First-principles data

crystal & space group & system & theory & remark & result & observed \\
\hline
In3Au3Co2 & P3m1, No. 156 & - & DFT-LDA & - & DOS within ~0.2 eV of E_F 0.522 states/eV per atom; spin polarization P close to the Fermi level -20.65 %; maximum atom-resolved spin moment 1.558 μB & - \\
In3GaO6 & R3 & - & GGA-PBEsol & - & unit cell dimension a 5.379 angstrom; unit-cell parameter c 14.19 angstrom; volumetric mass density 7.146 g cm⁻³; avg. NN distance r_NN 2.047 angstrom; shortest O–X distance (X in the first shell) 1.972 angstrom; largest O–ligand distance in the first coordination shell 2.271 angstrom & - \\
Sn2Mn3V3 & Amm2, No. 38 & - & SevenNet-l3i5 (machine-learned potential) & - & formation enthalpy -0.05 eV per atom & - \\
Sc2GeSiO7 & Cm, No. 8 & at a pressure of 8 GPa & MACE-MPA-0 (machine-learned potential) & - & V/N 11.7 Å³ per atom & - \\
beta-Nb2N & P-31m, No. 162 & - & GGA-PBEsol & - & unit cell dimension a 5.263 angstrom; unit-cell parameter c 4.950 angstrom; volumetric mass density 8.383 g cm⁻³; avg. NN distance r_NN 2.146 angstrom; shortest N–X distance (X in the first shell) 2.145 angstrom; largest N–ligand distance in the first coordination shell 2.149 angstrom & a = 5.267, c = 4.988 Å (β); Nb2N (phase not stated): density = 8.08 g/cm³ \\
rutile HfO2 & - & - & GGA-PBEsol & - & V/N 12.2 Å³ per atom & HfO2 (P21/c): volume = 11.53 Å³/atom (diffraction) \\
WZrO5 & I4mm, No. 107 & - & HSE06@PBE & - & calculated E_g (direct) 3.203 eV & - \\
Zr3TiSiAl3 & Pm & - & PW91 & doubtful & DOS at E_F 0.628 states/eV per atom & - \\